compound, space group, system, observed, theory, remark, result
ZnSr2N2, #139, -, -, DFT-HSE06, -, calculated smallest direct gap 1.66 eV; calculated E_g^SOC 1.63 eV
CrMnF5, #15, -, volume = 13.26 Å³/atom (diffraction), r2SCAN+U, -, V/N 13 Å3/atom
cotunnite-type CaH2, Pnma, -, "formation enthalpy = -188.7 kJ/mol, or -0.6519 eV/atom (orthorhombic, 298 K)", r2SCAN+rVV10, -, formation energy -0.7 eV atom⁻¹
Hg4Rh, #229, -, -, DFT-r2SCAN, -, V/N 25 Å3/atom
FeSm2Ge4 (100), #38, -, -, DFT-r2SCAN, -, work function Φ 3.6 eV
Pd4Mn, #87, -, -, DFT-r2SCAN, -, formation energy -0.3 eV atom⁻¹
In2AgAsSe2, #119, -, -, derived from the RPA on the volume (on r2SCAN's orbitals), -, theoretical density from the RPA equilibrium volume 5.66 g/cm³
zinc-blende ZnS, -, -, "shear modulus = 31.2 GPa (β), Young's modulus = 74.5 GPa (Cleartran grade)", r2SCAN+rVV10, -, elastic shear modulus 35.4 GPa; E-modulus 92.7 GPa
AgSn2Te3, Immm, (010) surface, -, DFT-r2SCAN, -, γ_surf 0.2 J/m²
Ta2O9Te2, #14, -, -, DFT-r2SCAN, -, formation energy -2.2 eV atom⁻¹
Au3K3Sb2, #166, -, -, DFT-HSE06, -, calculated smallest direct gap 1.42 eV
ZrSr6O8, #225, -, -, G0W0 with spin-orbit coupling, -, calculated electronic band gap 6.0 eV
Li4BaAs2, R-3m, -, -, "diffusion Monte Carlo on cohesion (with LDA's fixed nodes, against r2SCAN+rVV10)", -, cohesive energy correction ΔE_coh from diffusion quantum Monte Carlo -0.08 eV atom⁻¹
HgAs2, #164, -, -, DFT-r2SCAN, -, calculated electronic band gap 0.8 eV
V5C2, #15, -, -, DFT-r2SCAN, -, V/N 11 Å3/atom
GaV4C2, #63, -, -, DFT-r2SCAN, -, V/N 11 Å3/atom
Ni2MgO3, #139, -, -, DFT-r2SCAN, -, calculated smallest direct gap 2.73 eV
ZnMo2O4, Fd-3m, -, -, r2SCAN+U, -, elastic shear modulus 42 GPa; E-modulus 116 GPa
monoclinic zirconium dioxide, #14, -, -, derived from the RPA on formation and cohesion (on r2SCAN's orbitals), -, formation energy per oxygen atom in the random phase approximation -5.54 eV
ScV2O6, Pnc2, -, -, r2SCAN+U, the magnetic order is undecided, max. atomic moment 0.71 μB; magnetization 0.13 T; energy gain of the FM state over the most stable alternative spin configuration 0.0 meV per magnetic atom
hexagonal dicobalt germanide, #194, "double counting: fixed, bands: r2scan, kelvin: 600", "Co2Ge (hexagonal, P63/mmc): band gap = 0 eV (metallic, no gap)", "r2SCAN+DMFT at 600 K with a fixed double counting, paramagnetic", -, DMFT gap in the paramagnetic phase 0.0 eV; maximum persistent local magnetic moment along one axis in the paramagnetic state (DMFT) 0.40 μB; largest equal-time local moment ⟨m_z²⟩^(1/2) from dynamical mean-field theory (DMFT) 1.46 μB
Sn2PdCa, #63, -, -, DFT-r2SCAN, -, magnetic moment per atom 0.0 Bohr magnetons per atom
La4SbSe3, #139, -, -, r2SCAN+rVV10, -, formation energy -2.1 eV atom⁻¹
InBi3Se6, #6, -, "Bi1.5In0.5Se3 (alloy, R-3m): band gap = 0.6 eV (film, optical)", DFT-HSE06, -, calculated electronic band gap 1.1 eV